First-principles data

At the MACE-MPA-0 (machine-learned potential) level, LuAP (R-3c) shows a volume of 10.0 Å³/atom.
At the AM05 level, Zr₃CN₂ (P-3m1) (+0.75% uniaxial strain along [1-100]) shows a DOS near EF (about ±0.2 eV) of 0.294 states/eV per atom.
According to GGA-PBE, VFeNiSi (I-4m2) (at 8 GPa) has a DOS near EF (about ±0.4 eV) of 0.996 states/eV per atom and a largest local magnetic moment (spin contribution) of 1.034 μB.
According to GGA-PBEsol, MgCdZn2O4 (Pm) has a volume of 12.9 Å³/atom.
According to PBE+D3(BJ), NbSSe (P-6m2) (-0.75% biaxial strain in the (0001) plane) has a cell parameter a of 3.333 angstrom, a cell length c of 23.82 angstrom, a volumetric mass density of 5.912 g cm⁻³, a mean distance to the closest neighbouring atom of 2.522 angstrom, a minimum distance from Se to its nearest neighbors of 2.576 angstrom and a longest Se–X distance (X = first-shell neighbor) of 2.577 angstrom.
At the PBE0 level, InGa₃As₄ (P-43m) shows a computed band gap of 1.21 eV. Experimentally, In0.25Ga0.75As (alloy, F-43m) has a band gap of 1.18 eV (film, strained on GaAs, optical measurement).
According to GGA-PBEsol, CdHg₂Zn₂Te₅ (Imm2) (+2.25% uniaxial strain along [100]) (remark: without LO-TO splitting) has a highest Γ-point phonon frequency of 174 cm⁻¹.
At the MS2 level, lead hafnate (I4/m) (remark: doubtful: it includes the strain energy of another functional's geometry) shows a ΔHf of -2.62 eV/atom.
At the PET-OMat-S (machine-learned potential) level, In₂AlN₂Sb (Imm2) (remark: without LO-TO splitting) shows a highest Γ-point phonon frequency of 632 cm⁻¹.
At the GGA-PBEsol level, AlInP₂ (P3m1) shows a volume of 21.1 Å³/atom.
According to MS2, a sheet of TaMoTe4 (remark: doubtful: it includes the strain energy of another functional's geometry) has a ΔHf of -0.30 eV/atom.
At the GGA-PBEsol level, YAlN₂ (R-3m) (remark: without LO-TO splitting) shows a highest Γ-point phonon frequency of 622 cm⁻¹.
According to PET-OMAD-S (machine-learned potential), cubic Rb2SiF6 (Fm-3m) (+1% uniaxial strain along [001], other dimensions held) has a strain-induced change in total energy of 0.150 meV atom⁻¹ and a σ (uniaxial, tension positive) of 0.291 GPa.
According to GGA-PBEsol, LaBiAl2O6 (P4/mmm) has a computed minimum direct band gap of 3.061 eV.
According to GGA-PBEsol, NiWMo₂ (Cmm2) has a longest Ni–X distance (X = first-shell neighbor) of 3.219 angstrom.
At the PET-MAD-S 1.6+D3(BJ) (machine-learned potential) level, t-tellurium (+2% biaxial strain in the (0001) plane, other dimensions held) shows a lowest ω_opt(Γ) (< 0 if imaginary) of 84.77 cm⁻¹.
At the MACE-MPA-0+D3(BJ) (machine-learned potential) level, W₄S₅Se₃ (Cm) (+3% biaxial strain in the (100) plane) shows a volume of 19.8 Å³/atom.
At the optB86b-vdW level, delta-AuSn shows a DOS near EF (about ±0.2 eV) of 0.327 states/eV per atom and an average electron speed at the Fermi level of 11.40 10⁵ m/s.
According to GGA-PBE, InGa₂AlAs₄ (Cm) has a mean As-site bond distance (CN = 4) of 2.536 angstrom.
At the rev-vdW-DF2 level, zirconium disulfide (Pca2₁) (+1.5% uniaxial strain along [100]) shows a computed band gap of 0.80 eV. In the lab, ZrS2 (P-3m1) shows a band gap of 1.68 eV (n-type).
At the GGA-PBEsol level, alpha-tungsten disilicide (-2% uniaxial strain along [001]) (remark: without LO-TO splitting) shows a highest Γ-point phonon frequency of 476 cm⁻¹. When WSi2 (I4/mmm) is measured, the highest zone-centre phonon is 450 cm⁻¹ (film, Raman scattering).
According to GGA-PBE, lithium zinc phosphide (F-43m) (+2% biaxial strain in the (001) plane) (remark: without LO-TO splitting) has a highest Γ-point phonon frequency of 353 cm⁻¹. When unstrained LiZnP (F-43m) is measured, the highest zone-centre phonon is 363 cm⁻¹ (Raman scattering).
At the GGA-PBEsol level, B2 LuAu (Pm-3m) shows a volumetric mass density of 14.66 g cm⁻³, a mean distance to the closest neighbouring atom of 3.013 angstrom, a cell parameter a of 3.479 angstrom and a mean Lu-site bond distance (CN = 8) of 3.013 angstrom. Measurements on it find a = 3.495 Å (diffraction).
At the PET-OMat-S (machine-learned potential) level, ScInAl2N4 (Pm) shows a lowest ω_opt(Γ) (< 0 if imaginary) of 117.0 cm⁻¹.
According to GGA-PBEsol, Ta₂IrCo₅ (Amm2) (-2.4% biaxial strain in the (010) plane) has a longest Ta–X distance (X = first-shell neighbor) of 2.668 angstrom and an out-of-plane strain normal to (010) of 2.211 %.
At the r²SCAN level, PbSi4Ge5 (I-4m2) shows a volume of 23.1 Å³/atom.
At the MACE-MPA-0 (machine-learned potential) level, Pb₂SnTiO₆ (P4/mmm) (remark: without LO-TO splitting) shows a highest Γ-point phonon frequency of 725 cm⁻¹.
At the MACE-MPA-0 (machine-learned potential) level, Hf3InN4 (Pm-3m) shows a lowest ω_opt(Γ) (< 0 if imaginary) of 87.01 cm⁻¹.
At the r²SCAN level, tantalum arsenide (I4₁md) (-2.25% biaxial strain in the (001) plane) shows a volume of 17.0 Å³/atom.
According to LDA, InAlSb₂ (Amm2) has a DOS near EF (about ±0.2 eV) of 0.462 states/eV per atom.
At the MACE-MPA-0 (machine-learned potential) level, LaMn₂Si₂ (I4/mmm) (+3% uniaxial strain along [110]) shows a strain-induced change in total energy of 6.667 meV atom⁻¹ and a σ (uniaxial, tension positive) of 3.929 GPa.
At the PBE0 level, 2H-WTe2 (P63/mmc) (-1.5% biaxial strain in the (0001) plane) shows a computed band gap of 1.81 eV. When WTe2 (1T' monolayer, Pmn21) is measured, the band gap is 0.06 eV (monolayer, film, ARPES).